Calculated properties

Calculations on KRbH2F4 (space group I422) (at 4 GPa) with r2SCAN+D3(BJ)-ATM yield a total (electronic + ionic) dielectric constant of 5.4. Calculations on BeMg2ZnS4 (beryllium magnesium zinc sulfide) (space group P-42m) with LDA yield a total (electronic + ionic) dielectric constant of 7.6. With PBEsol, we obtain for LiHfPtIn (space group F-43m) a total (electronic + ionic) dielectric constant of 24.1. Calculations on La4N2O3 (space group C2/m) with PBEsol yield a total (electronic + ionic) dielectric constant of 30.1. Experimentally, unstrained Mg2V2O7 (P-1) has a static permittivity of 10.5 (polycrystal, microwave dielectric measurement). Calculations on magnesium pyrovanadate (space group C2/m) (-1.5% (100) biaxial strain, out-of-plane dimension fixed) with r2SCAN yield a total (electronic + ionic) dielectric constant of 44.6. Calculations on SrBeAsH (space group P3m1) with PBEsol yield a total (electronic + ionic) dielectric constant of 13.7. Calculations on AgCuCdSiS4 (space group I-4) with PBEsol (remark: doubtful) yield a total (electronic + ionic) dielectric constant of 10.5. With r2SCAN, we obtain for NaRhS2 (sodium rhodium sulfide) (space group P-3m1) (uniaxial ε_[11-20] = +2%, ε⊥ = 0) a total (electronic + ionic) dielectric constant of 12.2. Calculations on KNa2LaI6 (potassium sodium lanthanum iodide) (space group R3) (+1.5% (0001) biaxial strain, out-of-plane dimension fixed) with PBEsol yield a total (electronic + ionic) dielectric constant of 7.2. With r2SCAN+D3(BJ)-ATM, we obtain for BaSr3O4 (space group Pm-3m) a total (electronic + ionic) dielectric constant of 29.3. With r2SCAN, we obtain for Ca2ZrTiN4 (calcium zirconium titanium nitride) (space group P4mm) (remark: doubtful: two programs disagree under PBEsol) a total (electronic + ionic) dielectric constant of 39.4. Calculations on Ca2AlNO2 (space group Cmc21) with r2SCAN+D3(BJ) yield a total (electronic + ionic) dielectric constant of 8.3.